Simulation summary

Mn$_3$Se$_5$Si [P2$_1$/c] / r2SCAN+rVV10 / largest atomic moment 4.29 μB / magnetisation 0.00 T / lead of parallel spins over the best other order -92 meV per magnetic atom
chromium ditelluride [Pa$\bar{3}$] / r2SCAN / largest atomic moment 3.41 μB / magnetisation 0.00 T / size of the spin polarisation at Fermi level 0.00 % / lead of parallel spins over the best other order -28 meV per magnetic atom; vs experiment: CrTe2 (P-3m1): saturation moment per atom 0.7 μB (magnetisation)
O$_5$Si$_2$Ti [P$\bar{1}$] / r2SCAN / largest atomic moment 0.41 μB / magnetisation 0.00 T / lead of parallel spins over the best other order -38 meV per magnetic atom
Co$_4$NiPt$_3$ [I4/mmm] / r2SCAN / largest atomic moment 2.14 μB / magnetisation 1.14 T / size of the spin polarisation at Fermi level 57 % / lead of parallel spins over the best other order 79 meV per magnetic atom
B$_2$La$_3$ [P4/mbm] / r2SCAN / largest atomic moment 0.59 μB / magnetisation 0.00 T / size of the spin polarisation at Fermi level 0.00 %
AuMg$_2$Zr [P3] / r2SCAN (remark: the magnetic order is undecided) / largest atomic moment 0.15 μB / magnetisation 0.01 T / size of the spin polarisation at Fermi level 2 % / lead of parallel spins over the best other order 1 meV per magnetic atom
PdSb$_3$V$_3$ [P3] / r2SCAN+rVV10 / largest atomic moment 2.18 μB / magnetisation 0.00 T / size of the spin polarisation at Fermi level 0.00 %
AlInNbTe$_5$ [P1] / r2SCAN+rVV10 (remark: the magnetic order is undecided) / largest atomic moment 0.69 μB / magnetisation 0.04 T / size of the spin polarisation at Fermi level 10 % / lead of parallel spins over the best other order 0.0 meV per magnetic atom
VCu2Bi [Pmm2] / r2SCAN+rVV10 / largest atomic moment 1.84 μB / magnetisation 0.01 T / size of the spin polarisation at Fermi level 1 %
CoF$_7$NiSc [P2$_1$/c] / r2SCAN+U / largest atomic moment 2.61 μB / magnetisation 0.00 T / lead of parallel spins over the best other order -13 meV per magnetic atom
FeNb$_2$O$_7$ [Cmmm] / r2SCAN+U+rVV10 / largest atomic moment 3.02 μB / magnetisation 0.00 T / lead of parallel spins over the best other order -8 meV per magnetic atom
As$_4$FeOY$_4$ [I4mm] / r2SCAN+rVV10 / largest atomic moment 2.91 μB / magnetisation 0.00 T / size of the spin polarisation at Fermi level 11 % / lead of parallel spins over the best other order -308 meV per magnetic atom
Cd3IrO6 [R3] / r2SCAN (remark: the magnetic order is undecided) / largest atomic moment 1.08 μB / magnetisation 0.00 T
MnO$_5$ScTi [Pbam] / r2SCAN+U / largest atomic moment 3.33 μB / magnetisation 0.00 T / lead of parallel spins over the best other order -22 meV per magnetic atom
NiNb2N4 [Fd-3m] / r2SCAN / largest atomic moment 1.51 μB / magnetisation 0.00 T / size of the spin polarisation at Fermi level 0.00 % / lead of parallel spins over the best other order -5 meV per magnetic atom
LuOsTe$_4$Tm$_4$ [P$\bar{1}$] / r2SCAN+rVV10 (remark: 4f moments left out) / largest atomic moment 0.05 μB / size of the spin polarisation at Fermi level 20 %
Ge$_2$MnPd [C2/m] / r2SCAN (remark: the magnetic order is undecided) / largest atomic moment 3.45 μB / magnetisation 0.58 T / size of the spin polarisation at Fermi level 7 %
FeGaGe$_2$ [P4$_2$/mnm] / r2SCAN / largest atomic moment 1.94 μB / magnetisation 0.33 T / size of the spin polarisation at Fermi level 40 % / lead of parallel spins over the best other order 56 meV per magnetic atom
CoRhSi [Cmcm] / r2SCAN / largest atomic moment 1.54 μB / magnetisation 0.00 T / size of the spin polarisation at Fermi level 0.00 % / lead of parallel spins over the best other order -68 meV per magnetic atom
IrNi$_3$O$_5$ [Pmn2$_1$] / r2SCAN+U / largest atomic moment 1.65 μB / magnetisation 0.00 T / size of the spin polarisation at Fermi level 0.00 % / lead of parallel spins over the best other order -97 meV per magnetic atom
O$_5$Ru$_2$Zn$_2$ [C2/m] / r2SCAN / largest atomic moment 0.64 μB / magnetisation 0.00 T / lead of parallel spins over the best other order -3 meV per magnetic atom
BaCrMnO$_6$ [P$\bar{1}$] / r2SCAN+U (remark: the magnetic order is undecided) / largest atomic moment 2.70 μB / magnetisation 0.27 T / lead of parallel spins over the best other order 0.0 meV per magnetic atom
CuGa3O6 [P21/m] / r2SCAN / largest atomic moment 1.04 μB / magnetisation 0.00 T / lead of parallel spins over the best other order -5 meV per magnetic atom
Sr2AgGe [Amm2] / r2SCAN+rVV10 (remark: the magnetic order is undecided) / largest atomic moment 0.02 μB / magnetisation 0.02 T / size of the spin polarisation at Fermi level 3 %
O$_7$RuV$_2$ [I$\bar{4}$2d] / r2SCAN+rVV10 / largest atomic moment 0.44 μB / magnetisation 0.00 T / lead of parallel spins over the best other order -40 meV per magnetic atom
BiCo$_3$ [P2$_1$/c] / r2SCAN+rVV10 / largest atomic moment 1.95 μB / size of the spin polarisation at Fermi level 49 %
CrRuTe3 [P-6m2] / r2SCAN+rVV10 (remark: the magnetic order is undecided) / largest atomic moment 3.23 μB / magnetisation 0.30 T / size of the spin polarisation at Fermi level 11 % / lead of parallel spins over the best other order 0.0 meV per magnetic atom
CoMo$_2$NiPt$_3$ [Cm] / r2SCAN / largest atomic moment 2.10 μB / size of the spin polarisation at Fermi level 13 %
Co3Ni4B3 [P63mc] / r2SCAN / largest atomic moment 1.46 μB / magnetisation 0.53 T / size of the spin polarisation at Fermi level 7 % / lead of parallel spins over the best other order 34 meV per magnetic atom
PbTcO3 [Imma] / HSE06 / largest atomic moment 1.63 μB / magnetisation 0.00 T / lead of parallel spins over the best other order -273 meV per magnetic atom
LiMn8N12 [P-6m2] / r2SCAN / largest atomic moment 2.47 μB / magnetisation 0.20 T / size of the spin polarisation at Fermi level 35 %
BiCoRh [I$\bar{4}$m2] / vdW-DF-cx / largest atomic moment 1.58 μB / magnetisation 0.00 T / size of the spin polarisation at Fermi level 0.00 % / lead of parallel spins over the best other order -27 meV per magnetic atom